{"compound": "CuGaOS", "space_group": "P3m1, trigonal", "method": "MACE-MPA-0 (machine-learned potential)", "modulus of rigidity (Hill average) [GPa]": 12.04, "aggregate Young's modulus Y (VRH) [GPa]": 34.43, "elastic tensor component C11 [GPa]": 101.2, "elastic tensor component C12 [GPa]": 94.26, "elastic tensor component C13 [GPa]": 51.52, "elastic tensor component C33 [GPa]": 134.4}
{"compound": "ordered CdS₀.₅Se₀.₅", "space_group": "P3m1, trigonal", "system": "on the lattice of Hg2SSe", "method": "DFT-LDA", "modulus of rigidity (Hill average) [GPa]": 17.34, "aggregate Young's modulus Y (VRH) [GPa]": 47.05, "elastic tensor component C11 [GPa]": 80.25, "elastic tensor component C33 [GPa]": 86.24, "elastic tensor component C44 [GPa]": 14.91}
{"compound": "Sn₃N₄", "space_group": "P31c, trigonal", "method": "PET-MAD-S 1.6 (machine-learned potential)", "modulus of rigidity (Hill average) [GPa]": 46.62, "aggregate Young's modulus Y (VRH) [GPa]": 123.7, "elastic tensor component C11 [GPa]": 185.3, "elastic tensor component C12 [GPa]": 90.16, "elastic tensor component C13 [GPa]": 83.36, "elastic tensor component C33 [GPa]": 188.0, "lab value": "Sn3N4 (γ, spinel, Fd-3m): shear modulus 64 GPa (nanoindentation)"}
{"compound": "ordered Sc₀.₇₅Ga₀.₂₅N", "space_group": "P4/mmm, tetragonal", "system": "on the lattice of Sc3InN4", "method": "SevenNet-0 (machine-learned potential)", "modulus of rigidity (Hill average) [GPa]": 100.5, "aggregate Young's modulus Y (VRH) [GPa]": 249.8, "elastic tensor component C11 [GPa]": 317.6, "elastic tensor component C12 [GPa]": 58.30, "elastic tensor component C13 [GPa]": 112.4, "elastic tensor component C33 [GPa]": 259.3}
{"compound": "delafossite AuAlO₂", "space_group": "R3̄m, rhombohedral", "method": "SevenNet-0 (machine-learned potential)", "modulus of rigidity (Hill average) [GPa]": 57.28, "aggregate Young's modulus Y (VRH) [GPa]": 155.2, "elastic tensor component C11 [GPa]": 255.3, "elastic tensor component C12 [GPa]": 93.43, "elastic tensor component C13 [GPa]": 126.7, "elastic tensor component C33 [GPa]": 475.2}
{"compound": "InGaAlSb₃", "space_group": "P3m1, trigonal", "method": "PET-MAD-S 1.6 (machine-learned potential)", "modulus of rigidity (Hill average) [GPa]": 25.51, "aggregate Young's modulus Y (VRH) [GPa]": 64.82, "elastic tensor component C11 [GPa]": 84.41, "elastic tensor component C12 [GPa]": 32.01, "elastic tensor component C13 [GPa]": 23.01, "elastic tensor component C33 [GPa]": 98.91}
{"compound": "Au3Ni", "space_group": "Pm-3m", "system": "on the lattice of Pt3Ni", "method": "EAM (force field)", "modulus of rigidity (Hill average) [GPa]": 57.05, "aggregate Young's modulus Y (VRH) [GPa]": 159.8, "elastic tensor component C11 [GPa]": 306.9, "elastic tensor component C12 [GPa]": 248.4, "elastic tensor component C44 [GPa]": 89.01, "Poisson's ratio (Voigt–Reuss–Hill average)": 0.401}
{"compound": "HfMoSi", "space_group": "P3m1, trigonal", "method": "PET-OMAD-S (machine-learned potential)", "modulus of rigidity (Hill average) [GPa]": 38.25, "aggregate Young's modulus Y (VRH) [GPa]": 105.6, "elastic tensor component C11 [GPa]": 197.3, "elastic tensor component C12 [GPa]": 88.69, "elastic tensor component C13 [GPa]": 144.2, "elastic tensor component C33 [GPa]": 212.1}
{"compound": "ordered Hf₀.₃₇₅Ti₀.₆₂₅Si", "space_group": "Pm, monoclinic", "method": "PET-MAD-S 1.6 (machine-learned potential)", "modulus of rigidity (Hill average) [GPa]": 93.33, "aggregate Young's modulus Y (VRH) [GPa]": 229.1}
{"compound": "wurtzite CdTe", "space_group": "P63mc", "system": "started as Cmc21", "method": "PET-OMat-S (machine-learned potential)", "modulus of rigidity (Hill average) [GPa]": 12.69, "aggregate Young's modulus Y (VRH) [GPa]": 33.65, "elastic tensor component C11 [GPa]": 50.39, "elastic tensor component C12 [GPa]": 26.45, "elastic tensor component C13 [GPa]": 19.64, "elastic tensor component C33 [GPa]": 57.97, "lab value": "CdTe (F-43m): shear modulus 13.9 GPa (polycrystal); CdTe (zincblende, F-43m): Young's modulus 37 GPa"}
{"compound": "ScI₃O₉", "space_group": "P6₃, hexagonal", "method": "SevenNet-0 (machine-learned potential)", "modulus of rigidity (Hill average) [GPa]": 11.03, "aggregate Young's modulus Y (VRH) [GPa]": 27.56, "elastic tensor component C11 [GPa]": 40.08, "elastic tensor component C12 [GPa]": 11.57, "elastic tensor component C13 [GPa]": 10.90, "elastic tensor component C33 [GPa]": 23.65}
{"compound": "ScTiN₂", "space_group": "P4/mmm, tetragonal", "method": "PET-OMat-S (machine-learned potential)", "modulus of rigidity (Hill average) [GPa]": 160.6, "aggregate Young's modulus Y (VRH) [GPa]": 389.6, "elastic tensor component C11 [GPa]": 430.3, "elastic tensor component C12 [GPa]": 133.0, "elastic tensor component C13 [GPa]": 113.2, "elastic tensor component C33 [GPa]": 457.2}
{"compound": "ordered ZrCoAs₀.₅Sb₀.₅", "space_group": "R3m, rhombohedral", "method": "GGA-PBE", "modulus of rigidity (Hill average) [GPa]": 78.06, "aggregate Young's modulus Y (VRH) [GPa]": 198.0, "elastic tensor component C11 [GPa]": 242.7, "elastic tensor component C12 [GPa]": 88.81, "elastic tensor component C13 [GPa]": 94.79}
{"compound": "clausthalite (PbSe)", "method": "GGA-PBEsol", "modulus of rigidity (Hill average) [GPa]": 30.56, "aggregate Young's modulus Y (VRH) [GPa]": 77.46, "elastic tensor component C11 [GPa]": 142.5, "elastic tensor component C12 [GPa]": 12.07, "elastic tensor component C44 [GPa]": 17.38, "lab value": "shear modulus 25.3 GPa (300 K, ultrasonic pulse-echo), Young's modulus 64.3 GPa (polycrystal, resonant ultrasound spectroscopy), C11 123.7 GPa (300 K), C12 19.3 GPa (rock salt, 298 K), C44 15.9 GPa (rock salt, 298 K)"}
{"compound": "Ta₆BSi₂", "space_group": "P6̄2m, hexagonal", "method": "PET-OMat-S (machine-learned potential)", "modulus of rigidity (Hill average) [GPa]": 119.5, "aggregate Young's modulus Y (VRH) [GPa]": 301.4, "elastic tensor component C11 [GPa]": 375.9, "elastic tensor component C12 [GPa]": 147.6, "elastic tensor component C13 [GPa]": 135.3, "elastic tensor component C33 [GPa]": 312.6}
{"compound": "AlB₅N₃As₃", "space_group": "Cm, monoclinic", "method": "PET-OMAD-S (machine-learned potential)", "modulus of rigidity (Hill average) [GPa]": 108.0, "aggregate Young's modulus Y (VRH) [GPa]": 265.9}
{"compound": "Sr₂PbTiO₆", "space_group": "P4/mmm, tetragonal", "method": "MACE-MPA-0 (machine-learned potential)", "modulus of rigidity (Hill average) [GPa]": 72.23, "aggregate Young's modulus Y (VRH) [GPa]": 184.2, "elastic tensor component C11 [GPa]": 235.1, "elastic tensor component C12 [GPa]": 97.94, "elastic tensor component C13 [GPa]": 78.80, "elastic tensor component C33 [GPa]": 244.7}
{"compound": "Li₄AgF₅", "space_group": "C2/m, monoclinic", "method": "PET-MAD-S 1.6+D3(BJ) (machine-learned potential)", "modulus of rigidity (Hill average) [GPa]": 30.49, "aggregate Young's modulus Y (VRH) [GPa]": 78.82}
{"compound": "CuMo₃", "space_group": "R3̄m, rhombohedral", "method": "EAM (force field)", "remark": "doubtful: it relaxed to a cell whose proportions differ from the given one's by over 8%", "modulus of rigidity (Hill average) [GPa]": 39.52, "aggregate Young's modulus Y (VRH) [GPa]": 106.7, "elastic tensor component C11 [GPa]": 186.7, "elastic tensor component C12 [GPa]": 90.90, "elastic tensor component C13 [GPa]": 76.61, "elastic tensor component C33 [GPa]": 206.8}
{"compound": "BAl₂P₂As", "space_group": "Imm2, orthorhombic", "method": "PET-MAD-S 1.6 (machine-learned potential)", "modulus of rigidity (Hill average) [GPa]": 61.30, "aggregate Young's modulus Y (VRH) [GPa]": 150.5}
{"compound": "Sr6CN2Te", "space_group": "P4/mmm", "method": "SevenNet-0 (machine-learned potential)", "modulus of rigidity (Hill average) [GPa]": 22.59, "aggregate Young's modulus Y (VRH) [GPa]": 57.17, "elastic tensor component C11 [GPa]": 80.66, "elastic tensor component C12 [GPa]": 23.35, "elastic tensor component C13 [GPa]": 17.05, "elastic tensor component C33 [GPa]": 88.95}
{"compound": "ordered Sc₀.₂₅In₀.₇₅N", "space_group": "Pm3̄m, cubic", "method": "GGA-PBEsol", "modulus of rigidity (Hill average) [GPa]": 108.7, "aggregate Young's modulus Y (VRH) [GPa]": 272.9, "elastic tensor component C11 [GPa]": 300.1, "elastic tensor component C12 [GPa]": 128.5, "elastic tensor component C44 [GPa]": 127.4}
{"compound": "ZrW2Mo", "space_group": "P2/m", "method": "EAM (force field)", "modulus of rigidity (Hill average) [GPa]": 105.8, "aggregate Young's modulus Y (VRH) [GPa]": 275.3, "Poisson's ratio (Voigt–Reuss–Hill average)": 0.301, "longitudinal sound velocity vl (polycrystalline) [km s⁻¹]": 5.240, "vt (polycrystal) [km s⁻¹]": 2.795, "elastic Debye temperature θD [K]": 361.5}
{"compound": "TaW₃", "space_group": "P2/m, monoclinic", "method": "SevenNet-0 (machine-learned potential)", "modulus of rigidity (Hill average) [GPa]": 45.52, "aggregate Young's modulus Y (VRH) [GPa]": 129.6, "Poisson's ratio (Voigt–Reuss–Hill average)": 0.423, "longitudinal sound velocity vl (polycrystalline) [km s⁻¹]": 4.327, "vt (polycrystal) [km s⁻¹]": 1.578, "elastic Debye temperature θD [K]": 209.0}